Computed values

Measurements on SrS (Fm-3m) find a = 6.019 Å. At the HSEsol level, rock-salt SrS (Fm-3m) shows an a-axis lattice constant of 5.977 Å.

According to vdW-DF3-opt2, H$_{4}$B$_{2}$O$_{4}$ (No. 14) has an a-axis lattice constant of 7.207 Å, a b of 7.615 Å, a cell parameter along the c axis of 6.918 Å and a β angle of 114.81 deg.

Experimentally, LaB6 (Pm-3m) has a formation enthalpy of -0.592 eV/atom (cubic hexaboride). According to r²SCANh, LaB6 (Pm-3m) has an E$_{f}$ of -0.63 eV atom⁻¹.

At the LDA level, LiBaF3 (Pm-3m) shows a volume per atom of 11.8 Å³ per atom.

Experiment gives Rb2Cu2TiS4 (P42/mcm) a band gap of 2.19 eV (optical absorption). According to r²SCAN0, Rb$_{2}$Cu$_{2}$TiS$_{4}$ (No. 132) has a computed E$_{gap}$ of 3.47 eV.

According to r²SCAN+rVV10, YTe$_{3}$ (No. 63) has a volume per atom of 30.0 Å³ per atom.

Experimentally, Na3Si17 (Fd-3m) has a Debye temperature of 575 K (type-II clathrate, calorimetric, heat capacity). According to vdW-DF3-opt2, type-II clathrate Na$_{3}$Si$_{17}$ has a speed of sound for longitudinal waves of 7.74 km s⁻¹, a transverse sound velocity v$_{t}$ of 4.44 km s⁻¹ and a Debye temperature T$_{D}$ of 541 K.

At the vdW-DF-cx level, Li2WO3(TeO3) (P21/c) shows an E$_{f}$ of -1.95 eV atom⁻¹.

According to PBE0, orthorhombic Cu$_{2}$ZnSiS$_{4}$ has an E$_{f}$ of -0.71 eV atom⁻¹.

At the LDA level, olivine-type LiNiPO$_{4}$ shows an E$_{f}$ of -2.12 eV atom⁻¹.

At the an optimally tuned hybrid with spin-orbit coupling level, KZn4(BO3)3 (P2/c) (on the r2SCAN structure) shows a computed direct gap E$_{g}$^dir of 6.64 eV.

Experimentally, SbSeI (Pnma) has a volume of 31.15 Å³/atom (diffraction). According to PBEsol, SbSeI (No. 62) has a volume per atom of 30.9 Å³ per atom.

In the lab, VSi2 (P6422) shows a formation enthalpy of -30 kcal/mol (298 K). At the BLYP level, C40 VSi$_{2}$ (No. 181) shows an E$_{f}$ of -0.12 eV atom⁻¹.

When Ge3N4 (Fd-3m) is measured, the bulk modulus is 296 GPa (γ). According to RPA, spinel Ge$_{3}$N$_{4}$ (based on the r2SCAN crystal structure) has a bulk modulus B$_{0}$ of 254 GPa.

Experiment gives MgI2 (P-3m1) a volume of 34.18 Å³/atom (150 K, diffraction). According to revPBE+D3, CdI2-type MgI$_{2}$ (No. 164) has a volume per atom of 32.8 Å³ per atom.

As measured, CdSc2S4 (Fd-3m) has a band gap of 2.3 eV (spinel). According to HSEsol, CdSc$_{2}$S$_{4}$ thiospinel has a computed E$_{gap}$ of 1.83 eV.

When VB2 (P6/mmm) is measured, the volume is 7.93 Å³/atom (295 K, diffraction). At the r²SCAN level, hexagonal VB$_{2}$ shows a volume per atom of 7.8 Å³ per atom.

When LaTe (Fm-3m) is measured, the bulk modulus is 60.6 GPa. According to r²SCANh, rock-salt LaTe (No. 225) has a bulk modulus B$_{0}$ of 60 GPa.

At the PBE0 level, BiCuOSe (No. 129) shows an E$_{f}$ of -0.70 eV atom⁻¹.

In the lab, HoRh (Pm-3m) shows a = 3.388 Å (diffraction). According to r²SCAN+D3, HoRh (No. 221) has an a-axis lattice constant of 3.362 Å.

As measured, UAs2 (P4/nmm) has a formation enthalpy of -251 kJ/mol (298 K). According to r²SCAN, UAs2 (P4/nmm) has an E$_{f}$ of -0.89 eV atom⁻¹.

When RbI (Fm-3m) is measured, the shear modulus is 5.02 GPa (rock salt, 300 K, Hill average of measured single-crystal constants, ultrasonic pulse), the Young's modulus is 13 GPa (polycrystal, 298 K), the Poisson's ratio is 0.298 (rock salt, 300 K, Hill average of measured single-crystal constants, ultrasonic pulse), the C11 is 25.73 GPa (NaCl type, single crystal, 298 K, adiabatic) and the C12 is 3.82 GPa (cubic, single crystal, 300 K). At the PBE level, rock-salt RbI shows an isotropic shear modulus of 4.84 GPa, a polycrystalline Young's modulus E of 12.4 GPa, an isotropic Poisson's ratio of 0.280, an elastic stiffness constant C$_{11}$ of 21.8 GPa, an elastic stiffness constant C$_{12}$ of 3.2 GPa and an elastic stiffness constant C$_{13}$ of 3.2 GPa.

Measurements on GaMo4S8 (F-43m) find a volume of 17.77 Å³/atom (diffraction). According to PBEsol, GaMo$_{4}$S$_{8}$ (No. 216) has a volume per atom of 17.4 Å³ per atom.

According to rev-vdW-DF2, Ca$_{12}$Al$_{14}$O$_{33}$ (No. 82) has a volume per atom of 14.7 Å³ per atom.